orthorhombic ScPO4 (Cmmm, no. 65) by PBEsol (remark: without LO-TO splitting) => top optical phonon 860 cm⁻¹
Pb2HgO2Cl2 (C2/m) by r2SCAN => energy of formation -1.17 eV per atom
trigonal MgYIr2Ga2 (P-3m1, no. 164), (0001) biaxial strain, ε = +1% by SCAN+rVV10 => calculated band gap 0.00 eV
tetragonal Pd2Si (I4/mmm, no. 139) by HSE06 => volume 15.2 Å³ per atom [experiment: Pd2Si (P-62m): volume 13.94 Å³/atom (diffraction)]
monoclinic Co3IrPt8 (C2/m, no. 12) by PBEsol => energy of formation -0.02 eV per atom
orthorhombic Cs2TlCl3 (Immm, no. 71), (001) biaxial strain, ε = +1.5% by r2SCAN => volume 40.1 Å³ per atom
monoclinic BeP (C2/m, no. 12) by PET-OMat-S+D3(BJ) (machine-learned potential) => volume 14.2 Å³ per atom
monoclinic PbCd3S4 (Cm, no. 8) by r2SCANh => calculated smallest direct gap 2.866 eV